{"compound": "NaCl-type CaTe", "experiment": "optical gap = 4.1 eV", "method": "revPBE+D3(BJ)", "calculated band gap [eV]": 1.47}
{"compound": "tetragonal PbZnS2", "space_group": "#115", "method": "PBE0@PBE", "calculated band gap [eV]": 1.92}
{"compound": "trigonal CsLi3O2", "space_group": "#164", "method": "PBE", "density [g/cm³]": 2.292, "mean distance to the nearest neighbour [Å]": 2.067, "lattice constant a [Å]": 5.388, "lattice constant c [Å]": 5.351, "mean distance from the Li site to its 2 nearest neighbours [Å]": 1.755}
{"compound": "SnSi5Ge6", "space_group": "P-4m2", "system": "+2.25% shear strain between [110] and [001]", "method": "GLLB-SC", "electron effective mass [electron masses]": 0.30}
{"compound": "trigonal AgCuAl2", "space_group": "#156", "method": "PBEsol", "resistivity times mean free path, ρλ (along c) [10⁻¹⁶ Ω m²]": 11.90}
{"compound": "VSeTe", "space_group": "R3m", "method": "r2SCAN", "calculated band gap [eV]": 0.00}
{"compound": "In3AlN4", "space_group": "Cm", "system": "+1.5% biaxial strain in the (001) plane, other dimensions held", "method": "r2SCAN", "hole mass (harmonic mean over directions) [m_e]": 0.269, "energy relative to the unstrained cell [meV/atom]": 6.356, "mean in-plane stress, positive in tension [GPa]": 4.929}
{"compound": "YSc2N3", "space_group": "I4/mmm", "system": "+1.6% biaxial strain in the (001) plane", "method": "r2SCAN", "strain normal to the (001) plane [%]": -0.786}
{"compound": "CdAg2Sn", "space_group": "Fm-3m", "method": "PBE", "formation energy [eV per atom]": 0.04}
{"compound": "tetragonal ZrHfO4", "space_group": "#123", "method": "LDA", "electron effective mass [electron masses]": 0.81}
{"compound": "hexagonal WMoTe4", "space_group": "#187", "method": "HSE06@PBE", "calculated smallest direct gap [eV]": 1.379}
{"compound": "cubic Mn4ZnAlO8", "space_group": "#216", "method": "r2SCAN", "largest spin moment on one atom [μB]": 4.040}
{"compound": "W6Co2Ni4B", "space_group": "Fd-3m", "method": "PBE", "largest spin moment on one atom [μB]": 0.480}
{"compound": "cubic Ti", "space_group": "#225", "experiment": "Ti (P63/mmc): bulk modulus = 104 GPa (293 K)", "method": "GFN1-xTB (tight binding)", "bulk modulus [GPa]": 155}
{"compound": "orthorhombic Cs2SnBr3I3", "space_group": "#42", "system": "ε_biax = +0.75% in the (001) plane", "experiment": "unstrained Cs2SnBr3I3 (cubic, Fm-3m): band gap = 1.43 eV", "method": "LAK", "calculated band gap [eV]": 0.98}
{"compound": "cubic In4Sb3As", "space_group": "#215", "method": "PBEsol", "remark": "doubtful: it includes the strain energy of another functional's geometry", "formation energy [eV per atom]": -0.09}